Q: What does dielectric-dependent hybrid r2SCAN give for BaSnO3 (barium stannate) in Pm-3m?
A: The calculated spin-orbit-corrected bandgap Eg is 3.66 eV.
In the lab, it shows a band gap of 3.1 eV (perovskite).

Task: estimate the r2SCAN+rVV10 result for SnS in Pnma.
Answer: calculated spin-orbit-corrected bandgap Eg 1.04 eV
Experiment gives it a band gap of 1.16 eV (orthorhombic (GeS-type, Pnma), single crystal, 20 K, x-polarised optical absorption).

Task: estimate the DFT-HSE06 result for LaGaO3 (lanthanum gallate) in Pnma.
Answer: calculated spin-orbit-corrected bandgap Eg 5.52 eV
When LaGaO3 (Pnma) is measured, the band gap is 4.4 eV.

Task: estimate the dielectric-dependent hybrid r2SCAN result for GaP (gallium phosphide) in F-43m.
Answer: calculated spin-orbit-corrected bandgap Eg 2.33 eV
In the lab, it shows a band gap of 2.26 eV (zinc blende, indirect).

Q: What does dielectric-dependent hybrid r2SCAN give for CaSnO3 (calcium stannate) in Pnma?
A: The calculated spin-orbit-corrected bandgap Eg is 5.44 eV.
When CaSnO3 (Pnma) is measured, the optical gap is 4.44 eV (perovskite).

Q: What does dielectric-dependent hybrid r2SCAN give for ZnS (zinc sulphide) in F-43m?
A: The calculated spin-orbit-corrected bandgap Eg is 3.99 eV.
Experimentally, it has a band gap of 3.68 eV (cubic, 298 K).

Q: What does dielectric-dependent hybrid r2SCAN give for CdSe (cadmium selenide) in F-43m?
A: The calculated spin-orbit-corrected bandgap Eg is 1.78 eV.
Measurements on CdSe (F-43m) find a band gap of 1.67 eV (zincblende).

Q: What does dielectric-dependent hybrid r2SCAN give for SrTiO3 in Pm-3m?
A: The calculated spin-orbit-corrected bandgap Eg is 3.74 eV.
In experiments on SrTiO3 (Pm-3m), the band gap is 3.2 eV (bulk).

Q: What does dielectric-dependent hybrid r2SCAN give for LaScO3 (lanthanum scandate) in Pnma?
A: The calculated spin-orbit-corrected bandgap Eg is 6.67 eV.
When it is measured, the band gap is 6.0 eV (onset of optical conductivity).

Task: estimate the dielectric-dependent hybrid r2SCAN result for CdHgTe2 in P-4m2.
Answer: calculated spin-orbit-corrected bandgap Eg 0.52 eV

Q: What does dielectric-dependent hybrid r2SCAN give for MoS2 in P63/mmc?
A: The calculated spin-orbit-corrected bandgap Eg is 1.34 eV.

Task: estimate the DFT-HSE06 result for AgI (silver iodide) in F-43m.
Answer: calculated spin-orbit-corrected bandgap Eg 2.28 eV
In the lab, it shows a band gap of 2.82 eV (sphalerite, 300 K, direct).